Simulation summary

Within PET-MAD-S 1.6 (machine-learned potential), cubic AgSe [F-43m] is found to have an enthalpy of formation of 0.08 eV/atom.
SnSi7C8 [Cm] was studied in SevenNet-l3i5+D3(BJ) (machine-learned potential), where its enthalpy of formation equals -0.12 eV/atom.
trigonal TiNb2CN2 [P-3m1] was studied in LDA (remark: doubtful: it includes the strain energy of another functional's geometry), where its enthalpy of formation equals -1.40 eV/atom.
monoclinic NaLaZnCd3P4 [Pm] was studied in PET-MAD-S 1.6 (machine-learned potential), where its enthalpy of formation equals -0.65 eV/atom.
CoPtNi2Si4 [P21/m] was studied in r2SCAN+rVV10 (remark: doubtful: it includes the strain energy of another functional's geometry), where its enthalpy of formation equals -0.53 eV/atom.
A 2D slab of rhombohedral Sb2SSeTe [R3m] (1 layer thick) was studied in PBE+D3, where its enthalpy of formation equals -0.17 eV/atom.
orthorhombic Sr3CaAs2H2 [Fmmm] was studied in PBE, where its enthalpy of formation equals -0.86 eV/atom.
A 2D slab of trigonal ordered InSe0.5S0.5 [P-3m1] (1 layer thick) was studied in PBEsol+D3(BJ) (remark: doubtful: it includes the strain energy of another functional's geometry), where its enthalpy of formation equals -0.40 eV/atom.
Within PET-OMAD-S (machine-learned potential), monoclinic In5GaP3As3 [Cm] is found to have an enthalpy of formation of -0.21 eV/atom.
orthorhombic Sc2AlAs3 [Immm] was studied in LDA (remark: doubtful: it includes the strain energy of another functional's geometry), where its enthalpy of formation equals -1.00 eV/atom.
monoclinic BaNCSCl [P21/m] was studied in revPBE (remark: doubtful: it includes the strain energy of another functional's geometry), where its enthalpy of formation equals -1.06 eV/atom.
Within PET-OMat-S+D3(BJ) (machine-learned potential), a sheet of InSbSTe2 [R3m] (1 layer) is found to have an enthalpy of formation of -0.15 eV/atom.
Within revPBE, hexagonal titania (TiO2) [P6222] (remark: doubtful: it includes the strain energy of another functional's geometry) is found to have an enthalpy of formation of -2.94 eV/atom. Experimentally, TiO2 (phase not stated) has a formation enthalpy of -945.4 kJ/mol, or -3.266 eV/atom.
Cu2TlSe2 [I4/mmm] was studied in PBEsol, where its enthalpy of formation equals -0.24 eV/atom. As measured, it has a formation enthalpy of -118.6 kJ/mol, or -0.2459 eV/atom (298 K, EMF of cells with a Cu+ solid electrolyte).
tetragonal MgTaNbO6 [P-421m] was studied in SevenNet-l3i5 (machine-learned potential), where its enthalpy of formation equals -2.73 eV/atom.
hexagonal Th2Co3Au [P-6m2] was studied in PET-OMat-S (machine-learned potential), where its enthalpy of formation equals -0.25 eV/atom.
Within MACE-MPA-0 (machine-learned potential), orthorhombic zirconium dioxide (ZrO2) [Pnma] is found to have an enthalpy of formation of -3.40 eV/atom. As measured, ZrO2 (monoclinic, P21/c) has a formation enthalpy of -1100.6 kJ/mol (298 K).
Within PBE, tetragonal SnPb2S3 [I4/mmm] is found to have an enthalpy of formation of -0.51 eV/atom.
hexagonal Rb3Cr2Cl9 [P63/mmc] was studied in r²SCAN, where its enthalpy of formation equals -1.90 eV/atom.
orthorhombic Fe4Pt5Ni7 [Cmm2] was studied in r²SCAN, where its enthalpy of formation equals -0.24 eV/atom.
Within LDA, a sheet of NbSnS4 [C2/m] (1 layer) (remark: doubtful: it includes the strain energy of another functional's geometry) is found to have an enthalpy of formation of -0.71 eV/atom.
Within PET-MAD-S 1.6 (machine-learned potential), orthorhombic CaMgF4 [Cmmm] is found to have an enthalpy of formation of -3.98 eV/atom.
tetragonal Sr2TiSnO6 [I4/m] was studied in SCAN (remark: doubtful: it includes the strain energy of another functional's geometry), where its enthalpy of formation equals -3.03 eV/atom.
hexagonal Al5BN6 [P-62m] was studied in PET-MAD-S 1.6 (machine-learned potential) (remark: doubtful: it includes the strain energy of another functional's geometry), where its enthalpy of formation equals -1.06 eV/atom.
Within PBE, tetragonal tungsten disilicide (remark: doubtful: it includes the strain energy of another functional's geometry) is found to have an enthalpy of formation of -0.28 eV/atom. Measurements on WSi2 (I4/mmm) find a formation enthalpy of -92 kJ/mol (MoSi2-type, C11b, 298 K).
Within SevenNet-0 (machine-learned potential), trigonal Cd3Hg3S5Se [P3m1] is found to have an enthalpy of formation of -0.38 eV/atom.
Within r²SCAN, Ru2NiSi6 [Immm] is found to have an enthalpy of formation of -0.38 eV/atom.
Within r²SCAN, tetragonal NiCuAl2 [P4/mmm] (remark: doubtful: it includes the strain energy of another functional's geometry) is found to have an enthalpy of formation of -0.47 eV/atom.
monoclinic ordered PdTe0.5Se1.5 [P21] was studied in PBEsol, where its enthalpy of formation equals -0.30 eV/atom.
monoclinic In2Ga2SbAs3 [Pm] was studied in PBE, where its enthalpy of formation equals -0.21 eV/atom.
Within PBE, CoNiAs2 [P-3m1] is found to have an enthalpy of formation of -0.26 eV/atom.
Within PBEsol, rhombohedral Ga2NAs [R3m] is found to have an enthalpy of formation of -0.11 eV/atom.